DFT results

PBEsol predicts that tetragonal CaAgAs in I4_1md has a polycrystalline transverse sound velocity of 1.869 km s⁻¹ and a Debye temperature Θ_D from the average sound velocity of 221.2 K. Measurements on CaAgAs (P-62m) find a Debye temperature of 278 K (single crystal, calorimetric, low-temperature Cp/T fit with T^3 and T^5 terms).

DD-PBE0 predicts that tetragonal Cs2SrCdSb2 in P-4m2 has a theoretical bandgap energy of 1.25 eV.